Within DFT-r2SCAN, monoclinic La₈Pd₂Se₂S₃O [C2/m, monoclinic] is found to have a density of states within about 0.4 eV of the Fermi level of 0.600 states/eV per atom.
orthorhombic Ag₂Te₃ [Fdd2, orthorhombic] was studied in DFT-r2SCAN, where its lattice constant a equals 14.07 Å, its lattice constant b equals 18.89 Å, its lattice constant c equals 4.677 Å, its density equals 6.398 g/cm³, its mean distance to the nearest neighbour equals 2.761 Å and its shortest distance from Te to its first shell of neighbours equals 2.747 Å.
tetragonal Pb₄SnSTe₄ [I4/mmm, tetragonal] was studied in DFT-PBEsol (remark: without LO-TO splitting), where its highest zone-center phonon equals 200 cm-1.
Within DFT-r2SCAN, tetragonal Ba₂AgSbO₆ [I4/m, tetragonal] (uniaxially strained by +2.4% along [001], zero transverse strain) (remark: doubtful) is found to have an electron effective mass of 2.16 m_e.
monoclinic YIn₄ [P2₁/m, monoclinic] was studied in DFT-HSE06, where its density of states within about 0.2 eV of the Fermi level equals 0.347 states/eV per atom.
Within DFT-PBEsol, tetragonal La₂Ni₄AlSi₃ [P-4m2, tetragonal] is found to have a density of states within about 0.2 eV of the Fermi level of 0.717 states/eV per atom.
Within DFT-HSE06, monoclinic CrPd₂O₆ [C2/m, monoclinic] ((110)-layered antiferromagnetic order) is found to have a computed band gap of 1.7 eV.
Within PBE0, triclinic HgGaBr₄ [P-1, triclinic] is found to have a computed smallest direct gap of 4.261 eV.
orthorhombic CdNiO₂ [Pmmm, orthorhombic] (in the unit cell of MgNiO₂) was studied in PBEsol+SOC, where its magnetic moment equals 0.0 μB/atom.
Within DFT (LDA), orthorhombic TaMnIr₂ [Pmmm, orthorhombic] (at 8 gigapascals) (remark: not the ground state) is found to have a density of states within about 0.4 eV of the Fermi level of 0.891 states/eV per atom and a largest spin moment on one atom of 1.656 μB.
Ta2Nb3 [I4/mmm] was studied in DFT-PBEsol, where its density of states within about 0.2 eV of the Fermi level equals 1.453 states/eV per atom, its shear modulus (Hill average) equals 49.26 GPa, its Young's modulus (Hill average) equals 136.2 GPa, its elastic constant C11 equals 277.0 GPa, its elastic constant C12 equals 150.4 GPa and its elastic constant C13 equals 149.9 GPa.
CaGeTe2 [P4/mmm] was studied in vdW-DF-cx (remark: doubtful), where its hole mass (harmonic mean over directions) equals 0.124 m_e.
trigonal BaSrAg₂Sb₂ [P-3m1, trigonal] was studied in TASK, where its electron effective mass equals 0.30 m_e.
Within HSE06+D3, cubic neon [Im-3m, cubic] (remark: doubtful: two programs disagree under rVV10) is found to have a volume of 18 Å³/atom.
orthorhombic Hg₈SeTe₇ [Pmm2, orthorhombic] was studied in DFT-r2SCAN, where its volume equals 35 Å³/atom.
MgSc2SnN4 [Pmm2] was studied in optB88-vdW, where its electron effective mass equals 0.19 m_e.
BaPt3Cu2 [P6/mmm] (-1.2% uniaxial strain along [0001]) was studied in DFT-r2SCAN, where its computed band gap equals 0.0 eV.
tetragonal Pb₂SnSiSb₄ [I-4, tetragonal] was studied in DFT-r2SCAN, where its density equals 7.675 g/cm³, its mean distance to the nearest neighbour equals 2.927 Å, its lattice constant a equals 8.357 Å, its lattice constant c equals 6.496 Å and its mean distance from the Sb site to its 2 nearest neighbours equals 2.921 Å.
NbCrN [P4/nmm] (+0.5% uniaxial strain along [110]) was studied in DFT-PBEsol, where its volume equals 11 Å³/atom. Measurements on unstrained NbCrN (P4/nmm) find a volume of 11.36 Å³/atom (diffraction).
Within r2SCAN+D3(BJ), triclinic C₆H₁₁NSe₅ [P1, triclinic] (at 6 gigapascals) is found to have an electron effective mass of 1.01 m_e.
monoclinic Cd₄SnSiO₈ [P2/m, monoclinic] (at 4.5 gigapascals) was studied in optB88-vdW, where its volume equals 12 Å³/atom.
Within HSE03, hexagonal TiSiC₂ [P6₃mc, hexagonal] (+1.5% uniaxial strain parallel to [11-20]) is found to have a computed smallest direct gap of 1.845 eV.
Within MS-PBEl, trigonal Pt₇Ni₂ [P-31m, trigonal] (moments aligned ferromagnetically) is found to have a magnetic moment of 0.4 μB/atom.
Within DFT-r2SCAN, tetragonal Hf₄CoNi₃Ge₄ [I-42m, tetragonal] ((001) in-plane biaxial strain of +2%) is found to have a volume of 16 Å³/atom.